DFT results

Within HSE06+D3, PbLa2Se4 [I-42d] is found to have a calculated least direct gap of 2.55 eV, a density of 7.40 g/cm³ and an energy above competing phases of -7 meV/atom. Measurements on PbLa2Se4 (I-43d) find a band gap of 1.26 eV (p-type).

Within the RPA on formation and cohesion (on PBEsol's orbitals), ZrNi4Cd [F-43m] (remark: from hcp Zr) is found to have a formation energy by the RPA of -0.36 eV per atom.

Within r2SCAN, TiRhCuIn [F-43m] is found to have a calculated band gap of 0.0 eV.

Within r2SCAN, SrCaFe2O6 [Cm] is found to have a volume of 11 Å³ per atom.

KV2SiO6 [Cc] was studied in the learned potential PET-OMATPES, at its own relaxed structure and not DFT's, where its volume in a learned potential, at its own relaxed structure equals 12.28 Å³ per atom, its formation energy in a learned potential, at its own relaxed structures equals -2.668 eV per atom and its energy above rivals in a learned potential, at its own relaxed structures equals 19 meV per atom.

Within HSE06, Ag2PdBr6 [P-31m] is found to have a calculated least direct gap of 1.20 eV.

thallium(I) sulfide [P31m] was studied in r2SCAN+rVV10, where its density equals 8.43 g/cm³, its energy above competing phases equals -84 meV/atom and its cohesive energy equals 3.01 eV/atom. In the lab, Tl2S (R-3) shows a density of 8.39 g/cm³ (298 K) and a cohesive energy of 2.52 eV per atom (heats of formation).

vanadium monoxide [Pmmn] was studied in HSE06, where its calculated band gap equals 3.3 eV.

sodium trivanadate [P2/c] was studied in r2SCAN+U, where its magnetic moment equals 0.0 μB per atom.

Within r2SCAN, LiRuWO6 [R3] is found to have a volume of 11 Å³ per atom.

Co5Fe4S8 [F-43m] was studied in PBE, where its volume equals 14 Å³ per atom.

Within rev-vdW-DF2, NaNbOBr4 [P1] is found to have a density of 3.99 g/cm³ and an energy above competing phases of 26 meV/atom.

Within r2SCAN+rVV10, K4HfMn2As4 [I-42m] is found to have a density of 4.05 g/cm³, an energy above competing phases of 50 meV/atom and a cohesive energy of 3.39 eV/atom.

Within r2SCAN+rVV10, Mn2Ni2P2O [I4/mmm] is found to have a largest atomic moment of 3.02 μB, a magnetisation of 0.00 T, a size of the spin polarisation at Fermi level of 0.0 % and a lead of parallel spins over the best other order of -100 meV per magnetic atom.

LuAP [C2/m] was studied in HSE06, where its volume equals 12 Å³ per atom.

CsCd4P3 [P4/mmm] was studied in HSEsol, where its magnetic moment equals 0.0 μB per atom.

Ba2HgWO6 [R-3] was studied in HSEsol, where its calculated band gap equals 3.7 eV.

NaEuTiO4 [P4/nmm] was studied in r2SCAN, where its magnetic moment equals 0.9 μB per atom.

KY2CuS4 [C2/m] was studied in r2SCAN, where its volume equals 23 Å³ per atom. In the lab, KY2CuS4 (Cmcm) shows a volume of 22.50 Å³/atom (diffraction).

Within PBEsol+U+V, NiMn2(BO3)2 [P2_12_12] (element: Mn) is found to have a mean U by linear response of 6.21 eV, a mean V to the ligands by linear response of 0.65 eV and a d share of the valence-band top by PBEsol+U+V of 26 %.

Within HSE06, RbLuF4 [R-3m] is found to have a calculated least direct gap of 8.93 eV.

Within r2SCAN, W2OsB2 [P4/mnc] is found to have a magnetic moment of 0.0 μB per atom.

VFe4AlSi2 [P4/mmm] was studied in r2SCAN, where its magnetic moment equals 0.0 μB per atom.

Within r2SCAN+DMFT on the frontier bands at 600 K, paramagnetic, CsCrSe2 [R-3m] (bands: r2scan, kelvin: 600) is found to have a paramagnet's gap by DMFT on the frontier bands of 2.9 eV, a paramagnet's lasting local moment along one axis by DMFT on the frontier bands of 3 μB and an instantaneous local moment along one axis by DMFT on the frontier bands of 2.99 μB.